DFT results

[r2SCAN] InGaAsSb [#9]: ⟨dNN⟩ (In site, 4-fold coordination) = 2.736 angstrom
[r2SCAN+D3(BJ)] In2Sb2S3Se3 [#160], -1% (0001) biaxial strain: ΔE vs. the undeformed cell = 1.829 meV atom⁻¹, mean in-plane stress σ∥ (positive = tensile) = -1.192 GPa
[PET-MAD-S 1.6 (machine-learned potential)] Sr2Ag3In [#8]: atomic volume = 26.6 Å^3/atom
[M06-2X] YN [P63/mmc]: computed band gap = 4.35 eV [experimental value: YN (Fm-3m): band gap = 1.5 eV]
[PBEsol] Ga4BAs5 [#119]: computed minimum direct band gap = 0.445 eV
[r2SCAN] GaAl2BAs4 [#6]: calculated density = 4.425 g/cc, mean distance to the closest neighbouring atom = 2.278 angstrom, cell parameter a = 5.495 angstrom, b lattice parameter = 3.834 angstrom, lattice parameter c = 7.734 angstrom, ∠(a, c) of the conventional cell = 90.11 °
[r2SCAN+D3(BJ)] GeTi2SiSb2 [#115]: atomic volume = 18.0 Å^3/atom
[SevenNet-l3i5 (machine-learned potential)] CuNiGaAl [#99] (remark: doubtful: it relaxed to a cell whose proportions differ from the given one's by over 8%; without LO-TO splitting): highest phonon wavenumber at q = 0 (without LO–TO splitting) = 294 1/cm
[WC] L12 TiPd3 [Pm-3m], +2% biaxial strain in the (001) plane, other dimensions held: electronic density of states near the Fermi level (within about 0.2 eV) = 0.669 states/eV per atom, average Fermi velocity = 1.913 10⁵ m/s, ΔE vs. the undeformed cell = 17.18 meV atom⁻¹, mean in-plane stress σ∥ (positive = tensile) = 8.523 GPa
[SG4] MgGa2O4 [#63]: computed band gap = 2.77 eV
[HSE06] HfZrMoNi [#99]: computed band gap = 0.00 eV
[r2SCAN] MgPd5Se [#123]: electronic density of states near the Fermi level (within about 0.2 eV) = 0.313 states/eV per atom
[HSE06] YTiPt [#129] (remark: without LO-TO splitting): highest phonon wavenumber at q = 0 (without LO–TO splitting) = 298 1/cm
[LDA] ZrTiTe4 [C2/m] (remark: without LO-TO splitting): highest phonon wavenumber at q = 0 (without LO–TO splitting) = 253 1/cm
[SevenNet-l3i5 (machine-learned potential)] Cu2Au2SnPbO4 [#5]: arithmetic mean of the Voigt and Reuss shear moduli = 12.09 GPa, VRH-averaged elastic modulus E = 32.67 GPa, ν_VRH = 0.351, vL (polycrystal) = 2.348 km s⁻¹, aggregate shear-wave velocity VS = 1.125 km s⁻¹, elastic-constant Debye temperature TD = 150.0 K
[rev-vdW-DF2] Ti3TeSe5 [#157]: formation energy from the elements = -1.11 eV per atom
[optB86b-vdW] MnAs2 [#58]: net magnetization = 0.33 μB per atom
[HSE06] antiperovskite Na3SeH: computed minimum direct band gap = 3.975 eV
[GW (G0W0 from r2SCAN)] GaAl5PAs5 [P3m1]: computed minimum direct band gap = 2.395 eV
[r2SCAN] orthorhombic ZrMo2O8, -2% uniaxial strain parallel to [001]: min. optical phonon freq. at Γ (imag. as negative) = 27.55 1/cm, relative permittivity εr (electronic contribution, averaged over directions) = 3.476, long-wavelength refractive index n∞ averaged over polarisation directions = 1.864
[PET-OMat-S (machine-learned potential)] CaHfN2 [#129]: arithmetic mean of the Voigt and Reuss shear moduli = 29.89 GPa, VRH-averaged elastic modulus E = 82.55 GPa, C11 = 133.3 GPa, C12 = 122.7 GPa, C13 = 85.67 GPa, C33 = 185.7 GPa
[M06-2X] Cd2ZnSe2Te [#119]: computed band gap = 3.81 eV
[HSE06] SrCuSeF [#129], +2% uniaxial strain parallel to [110] (remark: without LO-TO splitting): highest phonon wavenumber at q = 0 (without LO–TO splitting) = 300 1/cm
[r2SCAN] GaAlS3 [#9], +1.5% uniaxial strain parallel to [001]: atomic volume = 22.1 Å^3/atom
[PBEsol] Nb3Ni2 [I4/mmm]: formation energy from the elements = -0.11 eV per atom
[r2SCAN] Ca2HgZn3O6 [#156] (remark: without LO-TO splitting): highest phonon wavenumber at q = 0 (without LO–TO splitting) = 611 1/cm
[r2SCAN+D3(BJ)] H4SnP2F2 [#12]: calculated density = 2.880 g/cc, mean distance to the closest neighbouring atom = 1.609 angstrom, cell parameter a = 12.28 angstrom, b lattice parameter = 3.999 angstrom, lattice parameter c = 5.429 angstrom, ∠(a, c) of the conventional cell = 105.6 °
[HSE06] Ti2Se [#194], -3.6% (0001) biaxial strain: electronic density of states near the Fermi level (within about 0.2 eV) = 0.356 states/eV per atom, ΔE vs. the undeformed cell = 32.90 meV atom⁻¹, mean in-plane stress σ∥ (positive = tensile) = -9.362 GPa
[r2SCAN] Ca2PbTe3 [#164]: hole eff. mass (directional harmonic avg.) = 0.340 m0
[vdW-DF3-opt1] atokite (Pd3Sn), +2% (110) biaxial strain: atomic volume = 16.2 Å^3/atom [experimental value: unstrained Pd3Sn (Pm-3m): volume = 15.71 Å³/atom (diffraction)]
[SevenNet-0 (machine-learned potential)] Pd4CuIn [P3m1]: C44 = 42.82 GPa, ν_VRH = 0.374, vL (polycrystal) = 4.119 km s⁻¹, aggregate shear-wave velocity VS = 1.845 km s⁻¹, elastic-constant Debye temperature TD = 246.6 K
[HSE06+BSE] CdSc2O4 [#111], same cell size and shape as CdGa2O4: n at 589 nm including e–h interaction = 2.023